Computed values

Q: What does r²SCAN give for V₄C₃N in Pm3̄m, #221?
A: The ΔE_f is -0.72 eV/atom.

Task: estimate the HSE06@PBE result for Zr₂S₃Se in P3m1, #156.
Answer: theoretical bandgap energy 1.33 eV

Task: estimate the revPBE result for a two-dimensional crystal of HfSnSeS₃ (-0.8% uniaxial strain in its plane, at right angles to a shortest lattice vector) (remark: doubtful: the gap is so narrow that the bands may be inverted).
Answer: m_h* (harmonic average over directions) 0.413 m₀

Task: estimate the LDA result for Ge4SeTe3 in C2/m (remark: without LO-TO splitting).
Answer: ω_max(Γ) 172 cm^-1

Task: estimate the PBEsol result for InBr in Pm3̄m, #221.
Answer: theoretical E_g (direct) 0.776 eV
Experimentally, InBr (Cmcm) has a smallest direct gap of 2.33 eV (2 K, polarised reflection).

Q: What does PBEsol give for CdGaAlSe4 in I-4 (remark: without LO-TO splitting)?
A: The ω_max(Γ) is 367 cm^-1.

Q: What does PBE give for B1 HfC (+0.5% biaxial strain in the (001) plane)?
A: The mean density of states in a window of roughly ±0.2 eV centred on E_F is 0.137 states/eV per atom, the strain-induced change in total energy is 1.088 meV/atom and the mean in-plane stress σ_∥ (positive = tensile) is 2.743 GPa.

Task: estimate the HSE06@PBE result for WMo₃Se₅Te₃ in P3m1, #156 (at 4 GPa).
Answer: theoretical E_g (direct) 1.453 eV